Calculated properties

| Compound | Symmetry | Case | Functional | Result | experiment |
|---|---|---|---|---|---|
| polar orthorhombic hafnia | #29 | - | HSE | calculated Eg^dir 6.33 eV | HfO2 (monoclinic, P21/c): smallest direct gap 5.61 eV (powder, 300 K, diffuse reflectance) |
| CuAu₂SbS₄ | #121 | - | HSE | enthalpy of formation -0.04 eV per atom | - |
| CaGe2O5 | P-1 | - | r²SCAN | crystal density 4.85 g/cm³; ΔE vs. competing phases -11 meV/atom; cohesive energy (E_coh) 5.29 eV per atom | CaGe2O5 (phase not stated): density 4.86 g/cm³ |
| Ir-Pt compound Ir₇Pt | #225 | (110) facet | r²SCAN | specific surface energy 2.81 J/m2 | - |
| sodium bismuth sulfide | #166 | neutral sulfur monovacancy, S-rich | r2SCAN+rVV10 | ΔEf 2.37 eV | - |
| BaGe(AsO4)2 | C2/m | - | r²SCAN | crystal density 4.82 g/cm³; ΔE vs. competing phases -2 meV/atom; cohesive energy (E_coh) 4.76 eV per atom | - |
| chalcopyrite magnesium silicon arsenide | #122 | - | the study of doping limits (r2SCAN, against HSE06's band edges) | depth of the n-type pinning level below the bottom of the conduction band 0.08 eV; p-type doping limit above the VBM 0.04 eV; larger of the n-type and p-type doping limits 0.08 eV | - |
| Ce-Cu-In compound CeCu₂In | #225 | compare: mixture | DFT-LDA | V0 (LDA) 17.67 A^3/atom; E_f (LDA) -0.207 eV per atom; LDA max. site moment 0.00 Bohr magnetons | volume 19.57 Å³/atom (diffraction) |
| Mg-In compound Mg₇In₂ | #12 | - | r²SCAN | shear modulus μ 20 GPa; Young's modulus 52 GPa | - |
| Cs2MgBr4 | I4/mmm | - | r2SCAN+rVV10 | magnetization M 0.00 μ_B/atom | - |
| magnesium boron nitride | #123 | hydrogen interstitial | r2SCAN, against HSE06's band edges | ΔE_form(H_i, q = +1) at the VBM -0.22 eV | - |
| Ag₂HgGeTe₂Se₂ | #5 | - | HSE | calculated electronic band gap 0.56 eV | - |